Calculated properties

In the lab, Mg0.5Zn0.5O (alloy, P63mc) shows a band gap of 4.5 eV (film). At the vdW-DF-cx level, ordered Mg0.5Zn0.5O in Pm, No. 6 (+2% biaxial strain in the (010) plane) shows a theoretical smallest direct gap of 1.646 eV.

According to AM05, Pd2CoFe9 in P4/mmm, No. 123 (+1.5% biaxial strain in the (001) plane) has a density of states within about 0.4 eV of the Fermi level of 0.811 states/eV per atom, a spin polarisation near the Fermi level of -51.54 % and a largest spin moment on one atom of 2.861 μB.

At the B3PW91 level, MoSeTe in P63mc, No. 186 (+1% biaxial strain in the (0001) plane, other dimensions held) shows a theoretical smallest direct gap of 2.157 eV.

According to DFT (LDA), calcium carbonate in Pnma, No. 62 (-1.6% biaxial strain in the (001) plane) has a theoretical smallest direct gap of 4.593 eV.

According to DFT (LDA), ordered Hf0.5Ti0.5Ge in Pmma, No. 51 (+3.6% biaxial strain in the (001) plane) has a density of states within about 0.2 eV of the Fermi level of 0.474 states/eV per atom.

According to vdW-DF-C09, Zr5C2N3 in R-3m, No. 166 has a volume of 12.3 Å³/atom.

At the DFT (LDA) level, zirconium ditelluride in P-3m1, No. 164 shows a density of states within about 0.2 eV of the Fermi level of 0.335 states/eV per atom and a mean Fermi velocity of 5.580 10⁵ m/s.

According to HSE03, TeSe2 in P43212, No. 96 (+2% biaxial strain in the (110) plane, other dimensions held) (remark: doubtful: the step to a band edge, which was taken from another method's bands, may not hold here) has a theoretical band gap of 1.05 eV.

According to HSE06@PBE, PbSiC2 in P3m1, No. 156 has a theoretical smallest direct gap of 1.544 eV.

In the lab, CuLa4LiO8 (Cmmm) shows a = 5.251, b = 13.154, c = 5.252 Å (diffraction, on the paper's own axes). At the DFT (LDA) level, CuLa4LiO8 in Cmmm, No. 65 (+0.8% uniaxial strain along [100]) shows a lattice constant a of 5.218 Å, a lattice constant b of 12.97 Å, a lattice constant c of 5.156 Å, a density of 7.176 g/cm³, a mean distance to the nearest neighbour of 2.105 Å and a shortest distance from Cu to its first shell of neighbours of 1.797 Å.

In experiments on CsNiCl3 (P63/mmc), the volume is 25.93 Å³/atom (100 K, diffraction). According to DFT-PBEsol, cesium nickel chloride in R-3m, No. 166 has a volume of 24.7 Å³/atom.

Experiment gives unstrained In0.5Ga0.5P (alloy, F-43m) a band gap of 1.9 eV (295 K). According to DFT (LDA), ordered In0.5Ga0.5P in P-4m2, No. 115 (on the lattice of InGaAs2) has a theoretical smallest direct gap of 0.180 eV.

According to DFT-PBE, CuPt-ordered In0.5Ga0.5Sb (-2.25% biaxial strain in the (0001) plane, other dimensions held) (remark: without LO-TO splitting) has a highest zone-center phonon of 205 cm-1.

At the PET-OMAD-S (machine-learned potential) level, B3 hafnium nitride shows an energy relative to the P63/mmc structure of 305.3 meV/atom.

According to vdW-DF-cx, BiPd2As in P-6m2, No. 187 has a density of states at the Fermi level of 0.432 states/eV per atom and a mean Fermi velocity of 8.185 10⁵ m/s.

According to r2SCAN+SOC, ordered Ge0.4Si0.6 in R-3m, No. 166 has a theoretical band gap of 0.71 eV.

At the SevenNet-0 (machine-learned potential) level, La3Ti2AlO9 in P-3m1 shows a volume of 11.9 Å³/atom.

As measured, unstrained SnZnLi2Se4 (Pc) has a volume of 24.45 Å³/atom (296 K, diffraction). According to DFT-PBE, SnZnLi2Se4 in I-4, No. 82 (-1% biaxial strain in the (001) plane) has a volume of 25.3 Å³/atom.

At the MACE-MPA-0 (machine-learned potential) level, Sn2FeCaO6 in Amm2, No. 38 (at 8 GPa) shows a volume of 12.2 Å³/atom.

At the DFT-r2SCAN level, ordered In0.25Ga0.5Al0.25Sb in Pmm2, No. 25 (at 6 GPa) shows a lowest optical phonon at the zone centre (negative if imaginary) of 32.19 cm⁻¹.

At the HSE06@PBE level, a 2D sheet of SnSSe (+1.5% uniaxial strain in its plane, at right angles to a shortest lattice vector, other dimensions held) (remark: doubtful) shows an ionization potential of 6.92 eV.

According to DFT-r2SCAN, K3TaNb2O9 in Cm (+3% biaxial strain in the (001) plane) (remark: doubtful) has a hole mass (harmonic mean over directions) of 1.645 m_e.

According to DFT-r2SCAN, a 2D sheet of ordered ZrS1.5Se0.5 (on the lattice of Sn2S3Se) has an ionization potential of 6.46 eV.

At the DFT-PBEsol level, ordered BaZr0.5Ti0.5O3 in P4mm, No. 99 (-1.5% biaxial strain in the (001) plane) shows a volume of 13.5 Å³/atom.

At the DFT-r2SCAN level, hexagonal hafnium diboride (+1.6% uniaxial strain along [0001]) shows a lowest optical phonon at the zone centre (negative if imaginary) of 436.5 cm⁻¹.

According to DFT-PBE, zinc silicon nitride in P3m1, No. 156 (+2% uniaxial strain along [0001]) has a volume of 10.9 Å³/atom.

According to PET-OMat-S (machine-learned potential), TaAsCl in P-6m2, No. 187 (P-6m2 order with 0% unlike pairs) (remark: doubtful: it includes the strain energy of another functional's geometry) has an energy relative to the P-6m2 order with 33% unlike pairs of -70.59 meV/atom.

According to DFT-PBEsol, TlGaTe2 in R-3m has a density of states within about 0.2 eV of the Fermi level of 0.352 states/eV per atom, a Drude plasma energy (mean over directions) of 4.129 eV, a Drude plasma energy (in the basal plane) of 3.988 eV, a Drude plasma energy (along c) of 4.398 eV, a resistivity times mean free path, ρλ (mean over directions) of 22.03 10⁻¹⁶ Ω m² and a resistivity times mean free path, ρλ (in the basal plane) of 23.54 10⁻¹⁶ Ω m².

In experiments on HfO2 (monoclinic, P21/c), the smallest direct gap is 5.61 eV (powder, 300 K, diffuse reflectance). At the DFT (LDA) level, cubic HfO2 in Fm-3m shows a theoretical smallest direct gap of 3.727 eV.

According to DFT-r2SCAN, GeSb2Se2Te2 in Imm2 has a theoretical band gap of 0.00 eV.

At the rigid-ion Morse (force field) level, TiSnBa2O6 in Fm-3m, No. 225 (+2% biaxial strain in the (001) plane) shows a volume of 13.7 Å³/atom.

At the rigid-ion Morse (force field) level, ordered Mg0.2Zn0.8O in C2/m, No. 12 (remark: without LO-TO splitting) shows a highest zone-center phonon of 669 cm-1.